With r²SCAN+rVV10, we obtain for PtS (platinum(II) sulfide) (No. 131) an atomic volume of 18.4 Å³/atom. In the lab, it shows a volume of 18.36 Å³/atom (diffraction). With DFT (r2SCAN), we obtain for Ra<sub>2</sub>SbSe (No. 12) an atomic volume of 42.2 Å³/atom.